BaIn6Sn (P4/mmm) was studied in r²SCAN, where its bulk modulus equals 40 GPa.

Within r²SCAN, RbVO2(SeO4)·3H2O (#4) is found to have a bulk modulus of 31 GPa.

Within r2SCAN+rVV10, C22H24CuN6O10 (#2) is found to have a bulk modulus of 19 GPa.

Pt2NiAl (#139) was studied in r²SCAN, where its bulk modulus equals 221 GPa.

Within r2SCAN+rVV10, Ba6SbS4 (#63) is found to have a bulk modulus of 36 GPa.

USiSe (#139) was studied in r²SCAN, where its bulk modulus equals 85 GPa.

BaCu(SeO3)2 (#14) was studied in r²SCAN, where its bulk modulus equals 39 GPa.

Within r²SCAN, Nb3Co5B2 (#127) is found to have a bulk modulus of 241 GPa.

Ba2MgPd3Sn4 (#115) was studied in r²SCAN, where its bulk modulus equals 65 GPa.

CrIr (Pmma) was studied in r²SCAN, where its bulk modulus equals 233 GPa.

Within r²SCAN, Pd3S (#63) is found to have a bulk modulus of 126 GPa.

Within r²SCAN, TiCu5 (#216) is found to have a bulk modulus of 158 GPa.

Within r²SCAN, TiCoNiGa (#216) is found to have a bulk modulus of 179 GPa.

NdRhIn5 (#123) was studied in r²SCAN, where its bulk modulus equals 77 GPa.

Within r2SCAN+rVV10, Sr2MgBiSb (Cmc21) is found to have a bulk modulus of 32 GPa.

Within r²SCAN, SrRh4In2Ge4 (#121) is found to have a bulk modulus of 125 GPa.

LaNiAuSn2 (#129) was studied in r²SCAN, where its bulk modulus equals 97 GPa.

C5H7BrO2Pd (#2) was studied in r2SCAN+rVV10, where its bulk modulus equals 13 GPa.

Ta2CoIr5 (Amm2) was studied in r²SCAN, where its bulk modulus equals 320 GPa.

LaTa2Ru2 (#139) was studied in r²SCAN, where its bulk modulus equals 143 GPa.

Within r²SCAN, Li2PtF6 (#136) is found to have a bulk modulus of 57 GPa.

Within r²SCAN, AuSbO3 (#12) is found to have a bulk modulus of 77 GPa.

Within r²SCAN, Ti2PbC MAX phase is found to have a bulk modulus of 129 GPa.

Hf3RhPd2Ga3 (#174) was studied in r²SCAN, where its bulk modulus equals 163 GPa.

Within r²SCAN, SrRh3Ga2 (#191) is found to have a bulk modulus of 134 GPa.

TiNb2Rh (#99) was studied in r²SCAN, where its bulk modulus equals 186 GPa.

Within r²SCAN, YPd2Au6 (C2/m) is found to have a bulk modulus of 140 GPa.

MgTiO3 perovskite (#62) was studied in r²SCAN, where its bulk modulus equals 201 GPa. When MgTiO3 (R-3) is measured, the bulk modulus is 161 GPa (single crystal, high-pressure single-crystal X-ray diffraction).

Sn2SbSe (#99) was studied in r2SCAN+rVV10, where its bulk modulus equals 45 GPa.

Within r²SCAN, ScTaFeCo (#99) is found to have a bulk modulus of 141 GPa.

Within r2SCAN+U, PrCrO3 (Pnma) is found to have a bulk modulus of 189 GPa.

Within r²SCAN, La5Fe2 (#15) is found to have a bulk modulus of 30 GPa.